DFT results

compound & space group & system & functional & remark & atomic volume [Å³ per atom] & experiment \\
\hline
ErMg2La & Fm-3m & - & DFT-PBEsol & doubtful: the run may have ended in a false, metastable or unconverged electronic or spin state & 29 & - \\
Cs3TaSe4 & I-42m & - & DFT (r2SCAN) & - & 51 & - \\
MgGd2FeO6 & C2/m & at 6 GPa & PET-OMat-S (machine-learned potential) & - & 11 & - \\
pyrite-type platinum diarsenide & - & - & SevenNet-0 (machine-learned potential) & - & 19 & volume 17.70 Å³/atom (diffraction) \\
ZnInPS & R3m & - & MACE-MPA-0+D3(BJ) (machine-learned potential) & - & 23 & - \\
Pb3Be3S2Se4 & Cm & - & PET-OMAD-S (machine-learned potential) & - & 24 & - \\
ZrSnTe4 & Imm2 & - & rev-vdW-DF2 & - & 30 & - \\
Cu2BiMnSe4 & I-42m & - & MACE-MPA-0 (machine-learned potential) & - & 25 & - \\
HgMoO4 (mercury(II) molybdate) & C2/c & - & DFT-PBEsol & - & 14 & volume 13.58 Å³/atom (diffraction) \\
W2S2SeTe & P3m1 & -1% biaxial strain in the (0001) plane & rev-vdW-DF2 & - & 20 & - \\
AuCu2Mg & I-4m2 & - & BEEF-vdW & - & 15 & - \\
Ag3TlZrS4 & P-43m & +0.5% biaxial strain in the (001) plane & DFT-PBEsol & - & 26 & - \\
TaNb2WTe8 & Imm2 & - & rev-vdW-DF2 & - & 26 & - \\
zircon-type ytterbium arsenate & - & -3% uniaxial strain along [001] & hybrid DFT (HSE06) & - & 12 & unstrained YbAsO4 (I41/amd): volume 12.64 Å³/atom (293 K, diffraction) \\
C4H7I2NTe2 & Cc & - & hybrid DFT (HSE06) & - & 19 & - \\
Au2GeSe3 & Cmc2_1 & +1.5% biaxial strain in the (100) plane & rev-vdW-DF2 & - & 26 & - \\
Ga5Al3As8 & R3m & -0.5% uniaxial strain along [11-20] & DFT-PBEsol & - & 23 & - \\
C2H12N12O4 & C2/c & - & r2SCAN+D3(BJ) & - & 9 & volume 9.21 Å³/atom (173 K, diffraction) \\
CaZnGe & P6_3/mmc & - & optB86b-vdW & - & 21 & - \\
K2TeAt6 & I4/m & - & DFT-PBEsol & - & 43 & - \\
C5H16N2O10P2 & P-1 & - & CHGNet 0.3.0+D3(BJ) (machine-learned potential) & - & 9 & volume 8.76 Å³/atom (193 K, diffraction) \\
orthorhombic palladium monosilicide & - & at 3 GPa & DFT-PBEsol & - & 14 & PdSi (Pnma) at ambient pressure: volume 14.65 Å³/atom (diffraction) \\
Hf2Ni3Si4 & P-3m1 & - & SCAN & - & 15 & - \\
SrMg2Au2Pb2 & R-3m & - & DFT-PBEsol & - & 24 & - \\